Computed values

[rVV10] C24H16S2 [P21], pressurized to 1 GPa: cell parameter a = 10.41 angstrom, b = 7.281 angstrom, c lattice constant = 11.27 angstrom, crystal density = 1.548 g/cc, average nearest-neighbor distance = 1.210 angstrom, shortest S nearest-neighbour distance = 1.743 angstrom [observed: C24H16S2 (P21): a = 11.686, b = 7.737, c = 10.674 Å (single crystal, 293 K, single-crystal X-ray diffraction, on the paper's own axes)]
[r2SCAN] Ag7AuGa2Sb [Cm]: cell parameter a = 14.62 angstrom, b = 4.182 angstrom, c lattice constant = 6.744 angstrom, crystal density = 10.26 g/cc, average nearest-neighbor distance = 2.780 angstrom, conventional unit-cell parameter β = 107.8 deg
[r2SCAN] Mg7MnO8 [P4/mmm], -1% uniaxial strain parallel to [110]: cell parameter a = 4.214 angstrom, c lattice constant = 8.496 angstrom, crystal density = 3.887 g/cc, average nearest-neighbor distance = 2.096 angstrom, shortest O nearest-neighbour distance = 2.050 angstrom, maximum first-shell O–neighbour separation r_max = 2.198 angstrom
[HSE06+D3] Ga7AlTeSe7 [P3m1], pressurized to 2 GPa: cell parameter a = 3.756 angstrom, c lattice constant = 31.54 angstrom, crystal density = 5.151 g/cc, average nearest-neighbor distance = 2.448 angstrom, shortest Al nearest-neighbour distance = 2.436 angstrom, maximum first-shell Al–neighbour separation r_max = 2.475 angstrom
[r2SCAN] Cr3GaC2 [P63/mmc]: cell parameter a = 2.972 angstrom, c lattice constant = 16.90 angstrom, crystal density = 6.416 g/cc, average nearest-neighbor distance = 2.100 angstrom
[HSE06] BaHfSb2O8 [C2/m], -1.5% biaxial strain in the (001) plane: cell parameter a = 8.742 angstrom, b = 5.837 angstrom, c lattice constant = 8.080 angstrom, crystal density = 5.543 g/cc, average nearest-neighbor distance = 1.950 angstrom, shortest Hf nearest-neighbour distance = 2.021 angstrom
[r²SCAN+rVV10] ZrPtSe2Te2 [Cm]: cell parameter a = 14.11 angstrom, b = 3.854 angstrom, c lattice constant = 6.465 angstrom, crystal density = 7.378 g/cc, average nearest-neighbor distance = 2.621 angstrom, conventional unit-cell parameter β = 116.4 deg
[HSE06] NaLiGeTeO6 [R3], under biaxial strain of +2% in the (0001) plane: cell parameter a = 5.159 angstrom, c lattice constant = 15.86 angstrom, crystal density = 4.446 g/cc, average nearest-neighbor distance = 1.957 angstrom, shortest Li nearest-neighbour distance = 1.968 angstrom, maximum first-shell Li–neighbour separation r_max = 1.968 angstrom
[r2SCAN] TiSi3O8 [P2/m], under biaxial strain of +1% in the (001) plane: cell parameter a = 4.328 angstrom, b = 2.759 angstrom, c lattice constant = 8.569 angstrom, crystal density = 4.221 g/cc, average nearest-neighbor distance = 1.805 angstrom, shortest O nearest-neighbour distance = 1.781 angstrom
[PBEsol] VMnGaC [P63mc]: cell parameter a = 2.895 angstrom, c lattice constant = 12.36 angstrom, crystal density = 6.946 g/cc, average nearest-neighbor distance = 2.119 angstrom
[r2SCAN] Ru3CoNiAl5 [P4mm], at 12 GPa: cell parameter a = 2.900 angstrom, c lattice constant = 14.25 angstrom, crystal density = 7.700 g/cc, average nearest-neighbor distance = 2.485 angstrom, shortest Ru nearest-neighbour distance = 2.485 angstrom, maximum first-shell Ru–neighbour separation r_max = 2.994 angstrom
[r²SCAN+D3(BJ)] C28H18N2O2 [P21/c], pressurized to 4.5 GPa: cell parameter a = 20.77 angstrom, b = 6.201 angstrom, c lattice constant = 6.018 angstrom, crystal density = 1.777 g/cc, average nearest-neighbor distance = 1.146 angstrom, shortest H nearest-neighbour distance = 1.013 angstrom [observed: C28H18N2O2 (P21/c): a = 21.28, b = 7.011, c = 6.54 Å (single crystal, 271 K, single-crystal X-ray diffraction, on the paper's own axes)]
[PBEsol] FeCo5Pd [R3m], -0.8% uniaxial strain along [11-20]: cell parameter a = 2.531 angstrom, c lattice constant = 42.77 angstrom, crystal density = 9.651 g/cc, average nearest-neighbor distance = 2.447 angstrom, shortest Co nearest-neighbour distance = 2.419 angstrom, maximum first-shell Co–neighbour separation r_max = 2.637 angstrom
[r2SCAN] Bi2Te3O10 [C2/c], under biaxial strain of -2.25% in the (001) plane: cell parameter a = 15.90 angstrom, b = 7.651 angstrom, c lattice constant = 8.289 angstrom, crystal density = 6.760 g/cc, average nearest-neighbor distance = 1.908 angstrom, shortest Bi nearest-neighbour distance = 2.207 angstrom
[r²SCAN+rVV10] AlB2N3 [C2/m]: cell parameter a = 13.72 angstrom, b = 2.661 angstrom, c lattice constant = 8.119 angstrom, crystal density = 2.438 g/cc, average nearest-neighbor distance = 1.487 angstrom, conventional unit-cell parameter β = 123.6 deg
[r2SCAN] In2PAs [Pm], under biaxial strain of +1.6% in the (001) plane: cell parameter a = 7.472 angstrom, b = 4.317 angstrom, c lattice constant = 10.30 angstrom, crystal density = 5.031 g/cc, average nearest-neighbor distance = 2.591 angstrom, shortest P nearest-neighbour distance = 2.566 angstrom
[r2SCAN] zinc telluride [P63mc], under biaxial strain of +2% in the (0001) plane: cell parameter a = 4.401 angstrom, c lattice constant = 14.02 angstrom, crystal density = 5.450 g/cc, average nearest-neighbor distance = 2.654 angstrom, shortest Te nearest-neighbour distance = 2.648 angstrom, maximum first-shell Te–neighbour separation r_max = 2.680 angstrom [observed: unstrained ZnTe (sphalerite type, F-43m): density = 5.641 g/cm³ (298 K, X-ray diffraction)]
[PBEsol] Cr3PtN [P-4m2]: cell parameter a = 3.796 angstrom, c lattice constant = 3.839 angstrom, crystal density = 10.96 g/cc, average nearest-neighbor distance = 2.049 angstrom
[r2SCAN] MnGa2SbO8 [Cmmm], at 10 GPa: cell parameter a = 6.232 angstrom, b = 6.339 angstrom, c lattice constant = 5.931 angstrom, crystal density = 6.295 g/cc, average nearest-neighbor distance = 1.879 angstrom, shortest O nearest-neighbour distance = 1.823 angstrom
[r2SCAN] Ta3FeNi [Cmme]: cell parameter a = 4.440 angstrom, b = 15.40 angstrom, c lattice constant = 8.935 angstrom, crystal density = 14.29 g/cc, average nearest-neighbor distance = 2.622 angstrom
[r2SCAN] ZrAu3 [Pmmn], under biaxial strain of -3% in the (010) plane: cell parameter a = 4.695 angstrom, b = 6.432 angstrom, c lattice constant = 4.768 angstrom, crystal density = 15.73 g/cc, average nearest-neighbor distance = 2.851 angstrom, shortest Au nearest-neighbour distance = 2.845 angstrom [observed: ZrAu3 (Pmmn): a = 4.802 Å (polycrystal, X-ray Rietveld refinement, on the paper's own axes)]
[r2SCAN] Sn4GeSiC2 [Pm]: cell parameter a = 6.441 angstrom, b = 3.932 angstrom, c lattice constant = 7.108 angstrom, crystal density = 5.531 g/cc, average nearest-neighbor distance = 2.138 angstrom, conventional unit-cell parameter β = 90.83 deg
[r2SCAN] BaCuZn2 [Cmcm], under biaxial strain of +1% in the (100) plane: cell parameter a = 4.092 angstrom, b = 11.88 angstrom, c lattice constant = 7.581 angstrom, crystal density = 5.979 g/cc, average nearest-neighbor distance = 2.689 angstrom, shortest Ba nearest-neighbour distance = 3.193 angstrom
[r2SCAN] Ti3C2N [Immm], pressurized to 6 GPa: cell parameter a = 3.019 angstrom, b = 4.264 angstrom, c lattice constant = 9.069 angstrom, crystal density = 5.167 g/cc, average nearest-neighbor distance = 2.130 angstrom, shortest C nearest-neighbour distance = 2.129 angstrom